NbWC₂ (Pmm2, orthorhombic) was studied in DFT (r2SCAN), where its computed band-gap energy equals 0.00 eV.
In experiments on Lu2O3 (Ia-3), the band gap is 5.5 eV. Within HSE06@PBE, lutetium(III) oxide (Lu₂O₃) (R3̄c, rhombohedral) is found to have a computed band-gap energy of 6.24 eV.
Within DFT (r2SCAN), Zn₂Na₂O₃ (P4₃2₁2, tetragonal) (+2% biaxial strain in the (100) plane) is found to have a computed band-gap energy of 1.72 eV.
In experiments on CoCl2 (R-3m), the optical gap is 3.35 eV (single crystal, charge-transfer absorption edge). Within rev-vdW-DF2, cobalt dichloride (CoCl₂) (C2/m, monoclinic) (remark: not the ground state; doubtful: the gap is so narrow that the bands may be crossed or inverted) is found to have a computed band-gap energy of 0.10 eV.
Within HSE06@PBE, Bi₃AsSeTe₅ (Cm, monoclinic) is found to have a computed band-gap energy of 0.90 eV.
SbAlAs2 (P3m1) (on the lattice of GaAlAs2) was studied in DFT (PBE), where its computed band-gap energy equals 0.00 eV.
Within HSE06@PBE, Mg₃PAs (Pmm2, orthorhombic) (+3% biaxial strain in the (001) plane) is found to have a computed band-gap energy of 1.74 eV.
Within RPBE, CuPbOF (P4/nmm, tetragonal) is found to have a computed band-gap energy of 0.26 eV.
Pb₂Ru (P4₂/mnm, tetragonal) was studied in DFT (PBE), where its computed band-gap energy equals 0.00 eV.
Measurements on PbSnO3 (Fd-3m) find a band gap of 2.8 eV (powder, UV-vis diffuse reflectance). lead metastannate (PbSnO₃) (P4mm, tetragonal) was studied in PBEsol0, where its computed band-gap energy equals 3.42 eV.
Tl₄Cl₇ (R3̄m, rhombohedral) (at 4 GPa) was studied in PBE0, where its computed band-gap energy equals 3.21 eV.
ordered CdSe₀.₅Te₀.₅ (P3m1, trigonal) (+2.4% biaxial strain in the (0001) plane, other dimensions held) was studied in HSE06@PBE, where its computed band-gap energy equals 0.78 eV.
SnTiBa₂O₆ (P4/mmm, tetragonal) (-1.2% uniaxial strain along [001]) was studied in HSEsol, where its computed band-gap energy equals 3.19 eV.
Experimentally, unstrained BaTiO3 (P4mm) has a band gap of 3.1 eV (single crystal). Within GW (G0W0@PBE), rhombohedral barium titanium oxide (-1.5% biaxial strain in the (0001) plane) is found to have a computed band-gap energy of 4.15 eV.
When unstrained Ga0.5In0.5P (alloy, F-43m) is measured, the band gap is 1.98 eV. CuAu-ordered InGaP2 (P-4m2) (+1.5% biaxial strain in the (001) plane) was studied in HSE06@PBE, where its computed band-gap energy equals 1.40 eV.
Within HSE06@PBE, YGe₂NbO₈ (I4̄, tetragonal) (+2% uniaxial strain along [100]) is found to have a computed band-gap energy of 4.80 eV.
AlGaAu (F4̄3m, cubic) (+4.5% biaxial strain in the (001) plane) was studied in DFT (PBEsol), where its computed band-gap energy equals 0.00 eV.
As measured, CdP2 (P43212) has a band gap of 2.06 eV (single crystal, 300 K). Within DFT (PBE), tetragonal cadmium diphosphide is found to have a computed band-gap energy of 1.51 eV.
scheelite strontium tungstate (-4.5% biaxial strain in the (001) plane) was studied in DFT (PBEsol), where its computed band-gap energy equals 4.46 eV.
Within PBE+D3(BJ), ordered GaTe₀.₂₅Se₀.₂₅S₀.₅ (P3m1, trigonal) (-3.6% biaxial strain in the (0001) plane) (remark: doubtful: the gap is so narrow that the bands may be crossed or inverted) is found to have a computed band-gap energy of 0.06 eV.
tantalum monosulfide (TaS) (Pnma, orthorhombic) was studied in MS2, where its computed band-gap energy equals 0.00 eV.
When W0.5Mo0.5Se2 (monolayer, P63/mmc) is measured, the optical gap is 1.57 eV (monolayer, 300 K, photoluminescence). ordered W₀.₅Mo₀.₅Se₂ (P6̄m2, hexagonal) (+0.75% biaxial strain in the (0001) plane) was studied in HSE06@PBE, where its computed band-gap energy equals 1.19 eV.
Within PBE0@PBE, Zn4HfSnO8 (P2/m) is found to have a computed band-gap energy of 4.17 eV.
When MgSnO3 (phase not stated) is measured, the optical gap is 3.38 eV (film, direct allowed, spray-deposited from 1:1 Mg:Sn solution, annealed at 500 C, Tauc plot). Within HSE06@PBE, cubic perovskite magnesium metastannate is found to have a computed band-gap energy of 2.55 eV.
PdAuSn8 (C222) (+1.5% biaxial strain in the (001) plane) was studied in DFT-LDA, where its computed band-gap energy equals 0.00 eV.
Within RPBE, a sheet of TaTiS4 is found to have a computed band-gap energy of 0.00 eV.
Within GW (G0W0@PBE), MgZnGe2O6 (R3) is found to have a computed band-gap energy of 5.07 eV.
Experiment gives ZnS (F-43m) a band gap of 3.8 eV (sphalerite, p-type). cubic zinc(II) sulfide was studied in hybrid DFT (HSE06), where its computed band-gap energy equals 3.24 eV.
Within vdW-DF-cx, AlHf (P4/mmm, tetragonal) is found to have a computed band-gap energy of 0.00 eV.
Within TPSS, Cu₇InO₄ (P2/m, monoclinic) is found to have a computed band-gap energy of 0.00 eV.
A sheet of GeBi2Te4 (+0.5% uniaxial strain in its plane, at right angles to a shortest lattice vector) was studied in DFT (PBE), where its computed band-gap energy equals 0.30 eV.
When HfO2 (amorphous) is measured, the band gap is 5.7 eV (electron energy loss spectroscopy). HfO2 (P42/nmc) was studied in DFT (PBE), where its computed band-gap energy equals 4.75 eV.